CuLi2Br3 (No. 164) was studied in PBE+D3(BJ) (remark: doubtful), where its direction-averaged hole mass mh (harmonic mean) equals 1.808 m_e.
Pt3AlAgO8 (No. 160) was studied in PBEsol (remark: doubtful), where its direction-averaged hole mass mh (harmonic mean) equals 7.486 m_e.
Within PW91, MoHfO5 (No. 6) (+1.5% biaxial strain in the (001) plane, other dimensions held) is found to have a direction-averaged hole mass mh (harmonic mean) of 2.060 m_e.
Within PBEsol, FeLiS2O8 (No. 12) is found to have a direction-averaged hole mass mh (harmonic mean) of 1.723 m_e and a largest on-site spin moment of 3.791 μ_B. Measurements on FeLiS2O8 (P21/c) find an ordered moment of 4.33 μB (for Fe, 1.85 K, neutron powder diffraction).
Within mBJ, anatase (TiO2) (-1.5% biaxial strain in the (100) plane) is found to have a direction-averaged hole mass mh (harmonic mean) of 1.859 m_e. As measured, unstrained TiO2 (anatase, I41/amd) has a hole mass of 0.8 m_e (298 K).
Within LDA, Ge2Si (No. 74) is found to have a direction-averaged hole mass mh (harmonic mean) of 0.102 m_e.
A two-dimensional crystal of ordered ZrSe1.5S0.5 was studied in LDA (VWN), where its direction-averaged hole mass mh (harmonic mean) equals 0.170 m_e.
Within PBEsol, Cs2Ge2Cl5Br (Cmmm) is found to have a direction-averaged hole mass mh (harmonic mean) of 0.055 m_e.
Within GFN1-xTB (tight binding), GeSi13 (R3m) (-2% biaxial strain in the (0001) plane) (remark: doubtful: the gap is so narrow that the bands may be inverted) is found to have a direction-averaged hole mass mh (harmonic mean) of 0.300 m_e.
14H-SiC (P3m1) (-3% biaxial strain in the (10-10) plane) was studied in GFN1-xTB (tight binding), where its direction-averaged hole mass mh (harmonic mean) equals 1.043 m_e, its strain energy per atom equals 29.99 meV per atom and its avg. in-plane stress (+ = tension) equals -14.63 GPa. In experiments on unstrained SiC (6H, P63mc), the hole mass is 1 m_e (single overall value).
Within r²SCAN, GeBi2Sb2Te7 (P3m1) (+3% biaxial strain in the (0001) plane, other dimensions held) is found to have a direction-averaged hole mass mh (harmonic mean) of 0.121 m_e.
Within PBE, ordered Ge0.5Si0.5O2 (No. 5) (at 6 GPa) (remark: doubtful) is found to have a direction-averaged hole mass mh (harmonic mean) of 3.422 m_e.